Calculated properties

Cd2Mn3O8 (space group C2/m) | r²SCAN+U | shear modulus 57 GPa | Young's modulus 153 GPa
infinite-layer CaCuO₂ | r²SCAN | volume 11.6 Å³/atom
Ta₃B₂ (space group P4/mbm, #127) | r²SCAN | volume 12.6 Å³/atom
L12 PaIr₃ | r²SCAN | volume 16.8 Å³/atom [observed: volume 16.57 Å³/atom (diffraction)]
Bi₂FeO₆ (space group P4₂/mnm, #136) | r²SCAN+U | largest atomic moment 3.97 μB | magnetisation 0.44 T | size of the spin polarisation at Fermi level 57 % | lead of parallel spins over the best other order 6 meV per magnetic atom
Ba₂CrTaO₆ (space group P6₃/mmc, #194) | r²SCAN | volume 13.4 Å³/atom
LiTi4N5 (space group I4/m) | r²SCAN | lowest plasma frequency of any direction 4.01 eV | highest plasma frequency of any direction 5.76 eV | plasma frequency along a 4.01 eV | plasma frequency along b 4.01 eV | plasma frequency along c 5.76 eV | root-mean-square Fermi velocity 5.42 10⁵ m/s
LaCo2GeC (space group Cmcm) | r²SCAN | shear modulus 74 GPa | Young's modulus 186 GPa
Hf₃ZnN (space group Cmcm, #63) | r²SCAN | volume 16.2 Å³/atom
BaMg₂Sb₂ (space group P3̄m1, #164) | HSE06 | volume 32.4 Å³/atom [observed: volume 31.92 Å³/atom (diffraction)]
Ba₄Te₃ (space group I4̄3d, #220) | r²SCAN | largest atomic moment 0.16 μB | magnetisation 0.08 T | size of the spin polarisation at Fermi level 83 % | lead of parallel spins over the best other order 16 meV per magnetic atom
Cu₂ZnSiTe₂Se₂ (space group C2, #5) | r²SCAN+rVV10 | bulk modulus 66 GPa
Hf₃Cu₄Ge₂ (space group P6̄2m, #189), (101̄1) surface plane | RPBE | adsorption energy of CO by RPBE -2.02 eV
Li₂Pt₅Si₃ (space group Cmc2₁, #36), (041) surface plane | r²SCAN | surface energy 1.28 J/m2
BaGaAlO₄ (space group C2, #5) | HSE06 | calculated band gap 5.36 eV
Sc7NbMo12O48 (space group P1) | HSEsol | calculated least direct gap 0.71 eV | density 3.16 g/cm³ | energy above competing phases 26 meV/atom
HgAl₂Se₂ (space group R3̄m, #166) | vdW-DF3-opt2 | magnetic moment 0.00 μB/atom
Ho₃ScO₆ (space group R3̄, #148) | HSE06 | density 7.63 g/cm³ | energy above competing phases -7 meV/atom
Ni₈Ge (space group I4/mmm, #139) | r²SCAN | magnetic moment 0.46 μB/atom
Rh₂ZnB (space group Cmcm, #63), neutral Zn monovacancy (VZn) | r²SCAN | change of the net moment by a vacancy 0.00 μB
Ga₄GeSb₂Te (space group I4̄2m, #121) | r²SCAN | calculated least direct gap 0.49 eV
RbYO₂ (space group R3̄m, #166) | PBEsol ΔSCF, scaled to measurement | estimated energy of Ce³⁺'s lowest 4f-5d absorption 2.31 eV
RbAgSb₂ (space group Cmcm, #63), spin-unpolarized | r²SCAN+rVV10 | density 5.90 g/cm³ | cohesive energy 2.62 eV/atom | states at Fermi level 0.324 per eV per atom
HfNiBi (space group Pmma, #51), (001) surface plane, spin-unpolarized | r²SCAN | surface energy 0.08 J/m2
BaZnS₂ (space group Pnma, #62) | r²SCAN+rVV10 | magnetic moment 0.00 μB/atom
CaZr₂Ir₂ (space group I4/mmm, #139), (001) surface plane | r²SCAN | work function 2.21 eV
CaTm₂Te₄ (space group P2/m, #10) | HSE06 (remark: 4f levels left out) | calculated band gap 1.20 eV
CuPN2 (space group I-42d) | HSE06 | calculated band gap 3.27 eV
Ag₂InGaTe₂Se₂ (space group C2, #5) | r²SCAN | electronic permittivity by r2SCAN 8.92
Ag₂HgSiSe₃S (space group Cm, #8) | r²SCAN+rVV10 | density 6.11 g/cm³ | energy above competing phases 42 meV/atom | cohesive energy 3.20 eV/atom
Hf₃CuO (space group Cmcm, #63) | r²SCAN+rVV10 | magnetic moment 0.00 μB/atom
YAlSiO₅ (space group Pbam, #55) | r²SCAN | density 4.65 g/cm³ | energy above competing phases 33 meV/atom | cohesive energy 6.73 eV/atom